* epsilon-InSe in P-6m2, sheet, 1 layer: HSE06@PBE E_vac − E_CBM 4.13 eV [observed: InSe (layered, R3m): electron affinity = 4.45 eV (few layers)]